DFT results

Compound	Symmetry	System	Functional	Result	expt.
Au8SF6	R-3	-	HSE12s	calculated min. direct gap 1.083 eV	-
C20H8Cl4N2	#14	at 4 GPa	HISS	calculated min. direct gap 0.823 eV	-
CH3SiNO	#62	at 2 GPa	evGW0@r²SCAN	calculated min. direct gap 9.128 eV	-
Pb2Sn2HgS5	Cm	-	HSEsol	calculated min. direct gap 0.960 eV	-
WSSe	#6	+2.25% uniaxial strain along [001], other dimensions held	HSE06@PBE	calculated min. direct gap 1.719 eV	WSSe (alloy, P63/mmc): optical gap = 1.77 eV (1 layer, micro-photoluminescence peak)
C2H6Mg	P21/c	-	GW (G₀W₀@HSE06)	calculated min. direct gap 4.917 eV	-
ZnPb2O2Cl2	#12	-	TASK	calculated min. direct gap 4.074 eV	-
SnH2F2	#15	at 2 GPa	PBEsol+D3(BJ)	calculated min. direct gap 4.878 eV	-
Ba4Sr3MgGe4	Pm	on the lattice of Ba4Sr3MgSi4	GW (G₀W₀@r²SCAN)	calculated min. direct gap 0.453 eV	-
Xe	#225	at 8 GPa	TASK	calculated min. direct gap 9.484 eV	Xe (solid, Fm-3m) at ambient pressure: band gap = 9.33 eV
CdS	#160	at 6 GPa	hybrid DFT (HSE06)	calculated min. direct gap 2.359 eV; direction-averaged hole mass mh (harmonic mean) 0.398 m_e	CdS (greenockite, P63mc) at ambient pressure: band gap = 2.4 eV; CdS (phase not stated) at ambient pressure: hole mass = 0.8 m_e (weighted average)
Pb3Mg3Se5Te	#156	-	PBEsol0	calculated min. direct gap 2.490 eV	-